Simulation summary

| crystal | space group | system | functional | result | measured |
|---|---|---|---|---|---|
| Ga2AlNAs2 | #119 | - | PBEsol | ρ_calc 4.966 g/cc; mean nearest-neighbor separation 2.247 angstrom; unit-cell parameter a 3.744 angstrom; cell parameter along the c axis 15.76 angstrom; mean distance d_avg of the 4 nearest atoms from the N site 2.097 angstrom | - |
| SrCa3Zn2N4 | #38 | - | optB88-vdW | directional harmonic mean hole mass ⟨1/mh*⟩⁻¹ 0.787 m₀ | - |
| rhombohedral barium metatitanate | - | - | PBEsol | unit-cell parameter a 5.635 angstrom; cell parameter along the c axis 6.923 angstrom; ρ_calc 6.102 g/cc; mean nearest-neighbor separation 2.063 angstrom | a = 5.656, c = 6.953 Å (diffraction); BaTiO3 (P4mm): density 5.9 g/cm³ (single crystal, given as specific gravity) |
| YAlN2 | #156 | +2% (0001) biaxial strain | LDA | E(ε) − E(0) 5.218 meV per atom; mean biaxial stress (tension positive) 3.032 GPa | - |
| Hf2Pd | I4/mmm | +1% biaxial strain in the (001) plane, other dimensions held | SevenNet-0 (machine-learned potential) | E(ε) − E(0) 3.615 meV per atom; mean biaxial stress (tension positive) 2.886 GPa | - |
| GePdSi | P4/nmm | - | r2SCAN | ρλ product along [001] 7.257 10⁻¹⁶ Ω m² | - |
| ZnO | F-43m | -1.2% uniaxial strain along [110] | PBEsol | bulk modulus B0 149 GPa | unstrained ZnO (zincite, P63mc): bulk modulus 143.5 GPa (single crystal, 298 K, adiabatic) |
| periclase (magnesium monoxide) | - | +2% (110) biaxial strain | GW (G₀W₀@PBEsol) | computed VBM–CBM gap 6.74 eV | unstrained MgO (rock salt, Fm-3m): band gap 7.7 eV |